Calculated properties

Q: What does vdW-DF3-opt2 give for thiospinel ZnCr2S4?
A: The calculated smallest direct gap is 0.76 eV.

Task: estimate the r²SCAN result for alpha-FeP4 (P21/c).
Answer: ΔH_f -0.3 eV/atom

When BaFe2Se3 (Pnma) is measured, the band gap is 0.25 eV (single crystal, 300 K, optical conductivity onset from reflectivity).
Q: What does vdW-DF2 give for BaFe2Se3 (Pnma, no. 62)?
A: The calculated energy gap is 0.5 eV.

Experimentally, CrO2 (P42/mnm) has a = 4.41 Å.
Q: What does BEEF-vdW give for rutile CrO2?
A: The lattice constant a is 4.462 Å and the cell parameter along the c axis is 2.941 Å.

Measurements on ThO2 (Fm-3m) find a formation enthalpy of -292 kcal/mol (298 K).
Task: estimate the optB86b-vdW result for ThO2 (Fm-3m).
Answer: ΔH_f -4.1 eV/atom

In the lab, SmCrO3 (Pnma) shows a = 3.86 Å (perovskite, pseudocubic cell, on the paper's own axes).
Task: estimate the BEEF-vdW result for SmCrO3 (Pnma).
Answer: lattice constant a 5.605 Å, b 7.717 Å and cell parameter along the c axis 5.394 Å

Task: estimate the HSE06, corrected for spin-orbit coupling result for Ba6SbB3S12 (P21/c, no. 14).
Answer: ΔH_f -1.6 eV/atom

When TaPt3 (P21/m) is measured, the volume is 15.35 Å³/atom (diffraction).
Task: estimate the rVV10 result for TaPt3 (P21/m, no. 11).
Answer: cell volume per atom 16 Å3/atom